Simulation summary

At the DFT (LDA) level, In3GaSe2S4 (P1) shows a V/N of 21.7 Å^3/atom.

According to PET-OMAD-S (machine-learned potential), orthorhombic ordered Cd₀.₇₅Zn₀.₂₅S₀.₅Se₀.₅ (No. 25) has a V/N of 24.9 Å^3/atom.

At the PET-MAD-S 1.6+D3(BJ) (machine-learned potential) level, tetragonal potassium pentafluoroaluminate (K₂AlF₅) (No. 123) shows a V/N of 15.7 Å^3/atom. Experiment gives it a volume of 16.45 Å³/atom (diffraction).

At the DFT-PBE level, Ta6C2N (P312) shows a V/N of 13.8 Å^3/atom.

According to DFT (LDA), hexagonal boron nitride (BN) (No. 187) has a V/N of 8.6 Å^3/atom. Experiment gives BN (F-43m) a volume of 5.91 Å³/atom (diffraction).

According to DFT (LDA), molybdomenite (lead selenite) has a V/N of 15.1 Å^3/atom. When it is measured, the volume is 16.00 Å³/atom (diffraction).

At the DFT-PBEsol level, Mg3Zn2CdS3Se3 (P31m) shows a V/N of 23.4 Å^3/atom.

At the PBE+D3(BJ) level, rhombohedral NbSTe (No. 160) shows a V/N of 21.6 Å^3/atom.

According to DFT-PBEsol, rhombohedral Al₂CTe (No. 160) has a V/N of 19.0 Å^3/atom.

At the r2SCAN+SOC level, tetragonal ordered Hf₀.₅Zr₀.₂₅Ti₀.₂₅O₂ (No. 82) shows a V/N of 10.9 Å^3/atom.

At the PBE+D3(BJ) level, ZrTe2 (P-3m1) shows a V/N of 28.1 Å^3/atom.

At the r2SCAN+D3(BJ)-ATM level, MnP-type PdGe (Pnma) shows a V/N of 16.0 Å^3/atom. Measurements on it find a volume of 15.75 Å³/atom (diffraction).